- ScPtAl (Pnma): DFT-r2SCAN lattice constant a 6.452 Å, b lattice parameter 4.309 Å, c 7.535 Å; vs observed: a = 6.428, b = 4.29, c = 7.545 Å (single crystal, 295 K, single-crystal XRD, on the paper's own axes)
- CdSiSbAs (I2₁2₁2₁): DFT-HSE06 GH 30.37 GPa, VRH-averaged elastic modulus E 77.77 GPa, Poisson's ratio from the Hill-averaged bulk and shear moduli 0.280, polycrystalline longitudinal sound velocity 4.378 km s⁻¹, transverse sound velocity vt of the polycrystalline aggregate 2.419 km s⁻¹, Debye temperature derived from elastic moduli 267.6 K
- CaVAs₂O₈ (C2/m), (100)-oriented surface, 12.0 Å film: DFT-PBEsol γ_surf 0.64 J/m2
- orthorhombic V₂O₅ (Pmmn), (100)-oriented surface, 5.3 Å film: DFT (LDA) electron affinity χ 6.03 eV; vs observed: V2O5 (Pmmn): electron affinity 6.46 eV
- La2BiTe (R-3m), (11-20) surface, 4.6 Å film: DFT-PBEsol γ_surf 0.83 J/m2
- monoclinic LaTaO₄, lead substituting for tantalum (PbTa), 12.5% Pb: r2SCANh theoretical largest energy gap near the Fermi level 2.525 eV, theoretical ε(lowest unoccupied) − ε(highest occupied) 1.596 eV, cell spin magnetic moment 1 Bohr magnetons, highest spin moment of any atom 0.488 Bohr magnetons
- ordered Hf₀.₅Zr₀.₅Se₅ (Amm2): rVV10 ΔEf -0.63 eV/atom
- Mg3YRhNi7 (Cm), Ca substituting for Mg (next to 1 Mg, 9 Ni, 3 Rh and 3 Y), 1 in 9: DFT-r2SCAN lattice constant a 8.396 Å, b lattice parameter 4.848 Å, c 8.666 Å, average distance from the dopant site to its 16 nearest neighbors 2.991 Å, change in average atomic volume 1.163 %
- Cu₂TeBr₆ (R3̄): rVV10 ΔEf -0.57 eV/atom
- Ca₂RhPt₃Sn₄ (P4̄m2): HISS mean density of states in a window of roughly ±0.4 eV centred on EF 0.337 states/eV per atom
- Si₈CGe₇ (Pmm2), neutral silicon vacancy (VSi) (site 2 of 6), 32-atom cell, from the pure elements: DFT (LDA) (remark: doubtful: it includes the strain energy of another functional's geometry) E_form 2.22 eV
- Ba₃SiI₂ (Fddd): DFT-HSE06 theoretical energy gap 0.66 eV
- Sr₂SnS₃ (C2/c): DFT-PBEsol (remark: without LO-TO splitting) top zone-centre optical mode 232 cm⁻¹
- CaCu8Zn4 (C2/m), Hg substituting for Zn, 1 in 8: DFT-HSE06 mean density of states in a window of roughly ±0.4 eV centred on EF 0.286 states/eV per atom
- AlOCl (Pca21), sheet, 2 layers: HSE06+D3 ionization potential 9.09 eV
- Cs2OsO2F4 (C2/m), (010) surface, 6.3 Å film: DFT-HSE06 theoretical energy gap 3.20 eV
- Rb₂HfF₆ (P3̄m1): OFR2 (remark: doubtful: it includes the strain energy of another functional's geometry) ΔEf -3.46 eV/atom
- Sn₂Se₃ (Pnma), (010)-oriented surface, 4.0 Å film: DFT (LDA) electron affinity χ 3.94 eV
- CoSn (P6₃/mmc), (101̄0)-oriented surface, 6.7 Å film: DFT-HSE06 mean density of states in a window of roughly ±0.2 eV centred on EF 0.397 states/eV per atom
- Ba3ScBi2O9 (P-3m1): DFT-r2SCAN lattice constant a 6.011 Å, c 7.378 Å
- Ca₂NCl (P6₃/mmc), (112̄0)-oriented surface, 7.2 Å film: DFT-HSE06 γ_surf 0.91 J/m2
- AgAlS₂ (P3m1), selenium substituting for sulfur (SeS) (4-fold site), 12.5% Se: DFT-PBEsol theoretical largest energy gap near the Fermi level 1.523 eV, theoretical ε(lowest unoccupied) − ε(highest occupied) 1.523 eV; vs observed: undoped AgAlS2 (I-42d): band gap 3.13 eV (single crystal, room-temperature gap)
- wurtzite-stannite Cu₂ZnGeS₄, silicon substituting for sulfur (SiS) (site 1 of 3), 1 in 16: DFT-HSE06 theoretical largest energy gap near the Fermi level 1.116 eV, theoretical ε(lowest unoccupied) − ε(highest occupied) 1.116 eV; vs observed: undoped Cu2ZnGeS4 (orthorhombic, Pmn21): band gap 2.1 eV
- Pt₃CuNiAl₃ (I4mm): EAM (force field) (remark: doubtful: it relaxed to a cell whose proportions differ from the given one's by over 8%) atomic volume 14.3 Å³ per atom